1. Pb2SnCdTe4 [R-3m]: GW (G0W0 from r2SCAN) computed Eg 0.37 eV
2. ilmenite-type CuVO3 [R-3], +4.5% uniaxial strain along [0001], other dimensions held: r2SCANh computed Eg 1.30 eV
3. Sn3S2Se2Te2 [#164], 17% unlike-species pairs, P3m1 ordering: HSE06+D3(BJ) computed Eg 0.00 eV
4. URhIn [#189]: HSE06 hybrid DFT computed Eg 0.00 eV
5. Ga2AlN3 [#156], +2% equibiaxial strain in (0001): DFT-LDA computed Eg 2.40 eV; vs observed: Ga2AlN3 (alloy, P63mc): band gap 4.09 eV (film, photoluminescence peak)
6. ZrNiSi3 [Cmmm], at 12 GPa: r2SCAN meta-GGA computed Eg 0.00 eV
7. La2CuO4 [#139], at the lattice parameters of Gd2CuO4: HSE06 hybrid DFT computed Eg 0.00 eV
8. AuAl [#11], uniaxial [001] strain of +1%: HSE06 hybrid DFT computed Eg 0.00 eV; vs observed: unstrained AuAl (monoclinic B31, P21/m): band gap 0 eV (metallic, no gap)
9. Ag2MgSnSTe3 [#9]: mBJ computed Eg 0.57 eV
10. BaOCl [#12]: sX-LDA computed Eg 3.33 eV
11. HfGeN2O [Cc]: DFT (PBEsol) computed Eg 3.42 eV
12. InGaNSb [#156], pressure: 6 GPa: HSE06 hybrid DFT computed Eg 0.00 eV